Simulation summary

- Co<sub>3</sub>GeMoSi<sub>3</sub> (space group No. 146): DFT (PBEsol) cell volume per atom 12.0 Å³/atom
- Ir<sub>2</sub>Ru (space group No. 164): DFT (PBE) cell volume per atom 14.2 Å³/atom
- CdF2 (space group P42/mnm): PBE+D4 cell volume per atom 15.9 Å³/atom; vs measured: CdF2 (Fm-3m): volume 13.03 Å³/atom (diffraction)
- ordered Sn<sub>0.5</sub>Ge<sub>0.5</sub>ZrO<sub>4</sub> (space group No. 25): SevenNet-0 (machine-learned potential) cell volume per atom 11.4 Å³/atom
- monoclinic WO3 (space group P21/c): SevenNet-0 (machine-learned potential) cell volume per atom 14.5 Å³/atom; vs measured: volume 13.24 Å³/atom (diffraction)
- CN<sub>3</sub>Nb<sub>2</sub>Ta<sub>2</sub> (space group No. 8): DFT (PBE) cell volume per atom 11.0 Å³/atom
- ordered Sn<sub>0.5</sub>Ge<sub>0.25</sub>Si<sub>0.25</sub>O<sub>2</sub> (space group No. 6), (001) biaxial strain, ε = -1.5%: rigid-ion Morse (force field) cell volume per atom 10.2 Å³/atom
- rhombohedral LaAlO3 (space group R-3c), +2.25% uniaxial strain along [11-20]: DFT (PBEsol) cell volume per atom 10.9 Å³/atom; vs measured: unstrained LaAlO3 (R-3c): volume 11.05 Å³/atom (diffraction)